DFT results

Compound	Symmetry	System	Functional	Remark	Result	experimental value
AgNCO	R3m	at the lattice parameters of NaNCO	mBJ	doubtful	m_h* (harmonic average over directions) 1.587 m_e	-
AgGaSe2	Ama2	-	OFR2	-	density of states N(E) averaged over approximately E_F ± 0.4 eV 0.171 states/eV per atom	-
alpha-gallium oxide	-	shear strain of +1.5% between the [0001] and [11-20] directions	DFT (r2SCAN)	-	energy difference ΔE with respect to the unstrained lattice 0.623 meV per atom; shear stress σ_s 1.321 GPa	-
C8H26Al2N4	P-1	-	G0W0+BSE	-	electron–hole binding energy of the lowest direct excitonic state 1.224 eV; energy of the first bright exciton 5.098 eV; n(589 nm) with excitonic effects 1.664	-
Co2Pt2PdNi	P4mm	+1.5% biaxial strain in the (001) plane	MACE-MPA-0 (machine-learned potential)	-	V/N 13.6 Å3/atom	-
Sr5CaO6	C2/m	-	v2-sregTM	-	m_h* (harmonic average over directions) 0.867 m_e	-
TaNbV2C3	R3m	-	r2SCAN+SOC	doubtful: it includes the strain energy of another functional's geometry	formation energy from the elements -0.59 eV per atom	-
Sr2YO3F	P4/nmm	-	hybrid DFT (HSE06)	-	V/N 17.1 Å3/atom	-
vacancy-ordered double perovskite Rb2SeBr6	Fm-3m	at 8 GPa	TASK	-	electron band mass 0.27 m_e	-
tin selenide	Pm-3m	-	DFT (r2SCAN)	-	V/N 24.7 Å3/atom	SnSe (Fm-3m): volume 27.27 Å³/atom (diffraction)
orpiment (arsenic trisulfide)	-	-	r2SCAN0	-	calculated direct band gap 3.881 eV	As2S3 (phase not stated): smallest direct gap 2.9 eV (single crystal, optical absorption and reflectivity)
IrAl3	P63/mmc	-	DFT (r2SCAN)	-	calculated band gap 0.00 eV	-